Calculated properties

When Ti3Fe2Pd (No. 123) is calculated with TPSS, the density of states within about 0.2 eV of the Fermi level is 0.665 states/eV per atom.
When NbAs2 (C2/m) (-1% biaxial strain in the (100) plane) is calculated with r²SCAN, the computed band gap is 0.00 eV. In the lab, unstrained NbAs2 (C2/m) shows a band gap of 0 eV (a metal, no gap).
When In3Ga4AlAs8 (Pm) (-1% biaxial strain in the (010) plane) is calculated with HSE, the computed smallest direct gap is 0.811 eV.
We ran PET-OMAD-S (machine-learned potential) on Ga5Sb2AsSe3 (No. 25) and found that its energy of formation is -0.32 eV/atom.
When SrZrSe3 (No. 62) is calculated with GGA-PBEsol (remark: doubtful: the gap is so narrow that the bands may be inverted), the mean electron mass is 0.42 m_e.
We ran MACE-MPA-0+D3(BJ) (machine-learned potential) on Cu2ZnGa2S5 (No. 8) and found that its lowest optical phonon at the zone centre (negative if imaginary) is 58.65 cm⁻¹.
When ordered HgPb2Se0.5Te2.5 (No. 156) is calculated with WC, the volume is 39.9 Å³/atom.
We ran optB86b-vdW on La2Pd4In3Si (No. 115) (remark: doubtful: it includes the strain energy of another functional's geometry) and found that its energy of formation is -0.65 eV/atom.